Computed values

CdZnTe2 in P-4m2 by PBEsol → second-order elastic constant C33 61.92 GPa, second-order elastic constant C44 23.82 GPa, Poisson's ratio (Hill) 0.325, aggregate compressional wave velocity V_P 3.461 km/s, v_t (polycrystal) 1.762 km/s, Debye temperature from elastic constants 187.1 K
α-alane (AlH₃), +0.75% biaxial strain in the (0001) plane by PBEsol → cell length a 4.377 Å, unit-cell edge length c 11.74 Å, density ρ 1.534 g/cm³, nearest-neighbor distance averaged over all atoms 1.726 Å, smallest first-neighbour distance of aluminum 1.726 Å, largest Al–ligand distance in the first coordination shell 1.726 Å [lab value: unstrained AlH3 (α, R-3c): a = 4.449, c = 11.804 Å, density 1.477 g/cm³]
CuAl2-type Zr₂Ni, on the lattice of Zr2Si by LDA → N(E) within ~0.2 eV of E_F 1.070 states/eV per atom
alpha-Sn by GFN1-xTB (tight binding) → volume 34.4 Å^3/atom [lab value: volume 34.19 Å³/atom (diffraction)]
fluorite-type CoSi2 in Fm-3m by PET-OMat-S (machine-learned potential) (remark: without LO-TO splitting) → top zone-centre optical mode 342 cm-1
half-Heusler LiCdAs in F4̄3m by LDA → volume 19.4 Å^3/atom
Sc3AlN4 in I4/mmm, +1% biaxial strain in the (001) plane by PBEsol (remark: doubtful: the gap is so narrow that the bands may be inverted) → directionally averaged hole effective mass (harmonic mean) 0.334 mₑ
phi-AgIn2 in I4/mcm, at 4 GPa by WC+SOC → N(E) within ~0.2 eV of E_F 0.375 states/eV per atom